We ran HSEsol on Mg3ZnSeS3 (space group Pm-3m) and found that its computed band-gap energy is 1.03 eV.

We ran PBEsol on NaCl (table salt) (space group R-3m) and found that its cell length a is 3.956 Å, its cell parameter along the c axis is 9.687 Å, its D_calc is 2.217 g cm⁻³, its mean nearest-neighbour (NN) spacing is 2.797 Å and its avg. distance from Cl to its 6 NNs is 2.797 Å. When NaCl (halite, Fm-3m) is measured, the density is 2.17 g/cm³ (from specific gravity).

We ran MACE-MPA-0 (machine-learned potential) on a neutral copper interstitial in Cu (copper) (space group Fm-3m) (27-atom supercell, referenced to the pure elements) and found that its ΔEf is 4.05 eV.

We ran HSE06@PBE on a (11-20) slab of ZnSiN2 (zinc silicon nitride) (space group P3m1) (4.6 Å thick) and found that its electron affinity χ is 4.06 eV.

We ran PBE on a (110) slab of KTlI2 (space group P4/mmm) (9.2 Å thick) and found that its electron affinity χ is 2.82 eV.

When cubic calcium ruthenium trioxide (space group Pm-3m) is calculated with r2SCAN, the cell volume per atom is 11.8 Å3/atom. In the lab, CaRuO3 (Pnma) shows a volume of 11.29 Å³/atom (diffraction).

When SnGeSeTe (space group Pmc2_1) is calculated with rev-vdW-DF2, the cell volume per atom is 28.0 Å3/atom.

When a sheet of BiSbSTe2 (space group R3m) (2 layers) is calculated with HSE06 (remark: doubtful), the ionization potential is 6.23 eV.

We ran PET-OMat-S (machine-learned potential) on a neutral palladium interstitial in PdNiSi4 (space group R-3m) (24-atom supercell, referenced to the pure elements) (remark: doubtful: it relaxed to a cell whose proportions differ from the given one's by over 8%) and found that its ΔEf is 0.82 eV.

When Ca substituting for Li (next to 4 Bi and 4 Li) in cubic Li3Bi (space group Fm-3m) (1 in 24) is calculated with r2SCAN (remark: doubtful: the moment doesn't fit the electron count, so bands are partly filled on this k-mesh), the total spin moment per cell is 0.778 Bohr magnetons and the largest atomic spin magnetic moment is 0.045 Bohr magnetons.

When the (100) surface of HfO2 (space group Pca21) (7.8 Å film) is calculated with PBE, the electron affinity χ is 3.02 eV. Experimentally, HfO2 (phase not stated) has an electron affinity of 2.5 eV.

We ran PBEsol on neutral tin on the germanium site (site 2 of 4) in SnSiGe2 (space group P1) (32-atom supercell, referenced to the pure elements) (remark: doubtful: it includes the strain energy of another functional's geometry) and found that its ΔEf is 0.19 eV.

We ran LDA (VWN) on hexagonal close-packed strontium and found that its D(E) averaged from about 0.2 eV below to about 0.2 eV above EF is 1.543 states/eV per atom and its mean Fermi speed is 2.415 10⁵ m/s.

When a (111) slab of fluorite-type strontium chloride (16.0 Å thick) is calculated with PBEsol, the specific surface energy is 0.20 J m-2.

We ran PET-OMat-S (machine-learned potential) on Sc2FeCoO6 (space group R3) and found that its cell volume per atom is 10.7 Å3/atom.

We ran PBE on neutral arsenic on the indium site (next to 1 As and 3 P) in In3Ga2P3As2 (space group Cm) (30-atom supercell, referenced to the pure elements) and found that its ΔEf is 1.68 eV.